DFT results

orthorhombic Ag₂PbPBr in Cmmm was studied in r2SCAN, where its near-Fermi-level density of states (DOS, window half-width ≈ 0.2 eV) equals 0.288 states/eV per atom. Within r2SCAN+D3(BJ), monoclinic hafnium zirconium tantalum selenide Hf₂ZrTaSe₈ in P2/m (+1% uniaxial strain parallel to [010]) (remark: doubtful) is found to have a near-Fermi-level density of states (DOS, window half-width ≈ 0.4 eV) of 0.246 states/eV per atom. rhombohedral sodium gallium aluminum fluoride Na₆GaAlF₁₂ in R3̄m was studied in PET-MAD-S 1.6 (machine-learned potential), where its cell volume per atom equals 13 Å³ per atom. trigonal Hf₂SeTe₃ in P3m1 was studied in optB88-vdW, where its near-Fermi-level density of states (DOS, window half-width ≈ 0.2 eV) equals 0.168 states/eV per atom. Measurements on Sc2O3 (Ia-3) find a volume of 11.80 Å³/atom (diffraction). rhombohedral scandium oxide Sc₂O₃ in R3̄c was studied in PBE, where its cell volume per atom equals 12 Å³ per atom. In the lab, unstrained BiTaO4 (Pnna) shows a volume of 13.72 Å³/atom (diffraction). Within PET-OMAD-S+D3(BJ) (machine-learned potential), tetragonal bismuth tantalum oxide BiTaO₄ in I4₁/amd (-3% uniaxial strain parallel to [001]) is found to have a cell volume per atom of 15 Å³ per atom. Within GFN1-xTB (tight binding), hexagonal niobium tungsten sulfide NbW₃S₈ in P6̄m2 is found to have a cell volume per atom of 17 Å³ per atom. orthorhombic platinum palladium silicide Pt₃PdSi₄ in Pmc2₁ (-1% uniaxial strain parallel to [100]) was studied in SevenNet-l3i5 (machine-learned potential), where its cell volume per atom equals 15 Å³ per atom. When SnO2 (P42/mnm) is measured, the density is 6.99 g/cm³ and a = 4.74, c = 3.187 Å (powder, room-temperature XRD). Within PBE, rutile SnO₂ in P4₂/mnm is found to have a D_calc of 6.599 g/cc, a mean nearest-neighbor separation of 2.093 angstrom, a unit-cell parameter a of 4.833 angstrom, a c lattice constant of 3.247 angstrom and an average nearest-neighbor distance at the 6-coordinate Sn site of 2.094 angstrom. monoclinic ScInSi₂O₇ in C2 (uniaxial [010] strain of +3%, laterally clamped) was studied in revPBE, where its calculated VBM–CBM gap equals 3.3 eV. Within PBE, CsPb4As3 in P4/mmm is found to have a formation energy from the elements of -0.1 eV/atom. Within GFN1-xTB (tight binding), tetragonal indium gallium aluminum arsenide InGa₂AlAs₄ in P4̄m2 (-2.4% uniaxial strain parallel to [100]) is found to have a cell volume per atom of 24 Å³ per atom. tetragonal hafnium thallium aluminum phosphide HfTlAlP₂ in P4̄m2 was studied in PBEsol, where its cell volume per atom equals 25 Å³ per atom. Within AM05, GeSc2SeTe3 in Imm2 (remark: doubtful: it includes the strain energy of another functional's geometry) is found to have a formation energy from the elements of -0.9 eV/atom. Within r2SCAN, trigonal Hf₃Ta₂S₆Se₄ in P3m1 (under biaxial strain of +2.4% in the (0001) plane, other dimensions fixed) is found to have a near-Fermi-level density of states (DOS, window half-width ≈ 0.4 eV) of 0.300 states/eV per atom. Au2In in Amm2 was studied in PBEsol, where its near-Fermi-level density of states (DOS, window half-width ≈ 0.2 eV) equals 0.276 states/eV per atom. Within PBEsol, tetragonal Mn-Fe-Ni compound MnFeNi₆ in P4/mmm ((001) in-plane biaxial strain of +0.5%) is found to have a near-Fermi-level density of states (DOS, window half-width ≈ 0.2 eV) of 0.781 states/eV per atom, a spin polarization around the Fermi energy of -30.78 %, a largest atomic spin magnetic moment of 3.245 μ_B, a strain energy of 0.430 meV/atom and a mean biaxial stress (tension positive) of 1.363 GPa. Na2LaYO4 in C2/m (-2% uniaxial strain along [100]) was studied in LDA (VWN), where its conduction-band effective mass equals 0.46 m_e. Within MACE-MPA-0 (machine-learned potential), trigonal strontium titanium manganese telluride Sr₂TiMnTe₆ in P3̄m1 is found to have a formation energy from the elements of -0.8 eV/atom. Experiment gives Nb2Se3 (P21/m) a volume of 20.02 Å³/atom (diffraction). monoclinic niobium selenide Nb₂Se₃ in P2₁/m was studied in GFN1-xTB (tight binding), where its cell volume per atom equals 18 Å³ per atom. orthorhombic rubidium gold selenide RbAuSe in Cmcm ((100) in-plane biaxial strain of +0.8%) was studied in PW91, where its calculated minimum direct band gap equals 2.004 eV. Within r2SCAN, orthorhombic Hf₃ZrCN₃ in Amm2 is found to have a calculated VBM–CBM gap of 0.0 eV. Within r2SCAN, orthorhombic hafnium zirconium niobium silicide Hf₂ZrNbSi₄ in Pmm2 is found to have a formation energy from the elements of -0.5 eV/atom. orthorhombic Cu-Sn compound CuSn₂ in Cmmm (lattice parameters set to CuIn₂ values) was studied in rev-vdW-DF2, where its calculated VBM–CBM gap equals 0.0 eV. Within PET-OMAD-S+D3(BJ) (machine-learned potential), Cd5Hg2SeTe6 in Imm2 is found to have a Voigt–Reuss–Hill shear modulus of 11.69 GPa, a VRH Young's modulus of 32.33 GPa, a Voigt-Reuss-Hill Poisson ratio ν_VRH of 0.383, a vL (polycrystal) of 3.041 km/s, a polycrystalline shear wave velocity of 1.324 km/s and a θD from elastic constants of 140.0 K. cubic tungsten cobalt silicide W₂CoSi in F4̄3m was studied in PBE, where its cell volume per atom equals 14 Å³ per atom. Within PBE, Ba3IrMn2O9 in R3m is found to have a net magnetization of 0.1 Bohr magnetons per atom. cubic hafnium titanium oxide Hf₃TiO₈ in P4̄3m was studied in r2SCAN, where its calculated VBM–CBM gap equals 3.9 eV. monoclinic lanthanum manganese iridium germanide La₂Mn₃Ir₃Ge₄ in P2/m ((001) in-plane biaxial strain of +1.5%) was studied in PBEsol, where its longest Ge bond length in the first coordination shell equals 2.540 angstrom and its strain perpendicular to the (001) plane equals -1.107 %. orthorhombic Mg-Y-Ni-Au compound MgY₂NiAu in Cmmm was studied in PBEsol, where its near-Fermi-level density of states (DOS, window half-width ≈ 0.2 eV) equals 0.744 states/eV per atom. Within r2SCAN, cubic CeOSe in F4̄3m (lattice parameters set to CeOS values) is found to have a calculated minimum direct band gap of 1.379 eV. monoclinic B₂NAs in Pm (+3% shear deformation between [001] and [010]) was studied in optB88-vdW, where its near-Fermi-level density of states (DOS, window half-width ≈ 0.4 eV) equals 0.112 states/eV per atom.